Calculated properties

[DFT-PBEsol] Al₂Co₄NbTi (Pmm2), under uniaxial strain of -2% in the [001] direction: a-axis lattice constant = 3.684 Å, lattice constant b = 3.867 Å, c-axis length = 7.009 Å, D_calc = 7.157 g/cc, average nearest-neighbor distance = 2.459 Å, minimum first-shell distance around Ti = 2.377 Å
[DFT-PBE] Co₈CrSi₄Y (I4/mcm): a-axis lattice constant = 7.721 Å, c-axis length = 11.55 Å
[DFT-PBEsol] Ba₃O₇Ru₂ (I4/mmm), under uniaxial strain of -2% in the [001] direction: a-axis lattice constant = 3.992 Å, c-axis length = 20.89 Å, D_calc = 7.243 g/cc, average nearest-neighbor distance = 2.166 Å, minimum first-shell distance around O = 1.986 Å, maximum first-shell O–neighbour separation r_max = 1.996 Å
[DFT-PBE] SSe₃SnV, two-dimensional crystal: a-axis lattice constant = 3.545 Å, lattice constant b = 6.612 Å, average nearest-neighbor distance = 2.481 Å, thickness excluding van der Waals radii = 3.091 Å
[DFT-PBE] HfO₆Pb₂Ru (P4/mmm), pressure: 3 GPa: a-axis lattice constant = 4.053 Å, c-axis length = 8.120 Å, D_calc = 9.833 g/cc, average nearest-neighbor distance = 2.171 Å, minimum first-shell distance around Ru = 1.978 Å, maximum first-shell Ru–neighbour separation r_max = 2.027 Å
[DFT-PBE] O₉Pb₂SnTi₃ (P4/mmm), pressure: 2 GPa: a-axis lattice constant = 3.947 Å, c-axis length = 11.84 Å, D_calc = 7.390 g/cc, average nearest-neighbor distance = 2.134 Å, minimum first-shell distance around Sn = 2.774 Å, maximum first-shell Sn–neighbour separation r_max = 2.791 Å
[DFT-PBE] NaSe₂Yb (R3̄m), under uniaxial strain of -1% in the [11̄00] direction: a-axis lattice constant = 4.050 Å, c-axis length = 21.04 Å, D_calc = 5.863 g/cc, average nearest-neighbor distance = 2.875 Å, minimum first-shell distance around Yb = 2.825 Å, maximum first-shell Yb–neighbour separation r_max = 2.836 Å; vs lab value: unstrained NaSe2Yb (R-3m): a = 4.057, c = 20.772 Å (298 K, diffraction)
[DFT-PBE] LiSbO2 (Pmma), +3% biaxial strain in the (001) plane: a-axis lattice constant = 4.341 Å, lattice constant b = 4.426 Å, c-axis length = 6.110 Å, D_calc = 4.546 g/cc, average nearest-neighbor distance = 2.022 Å, minimum first-shell distance around Sb = 2.101 Å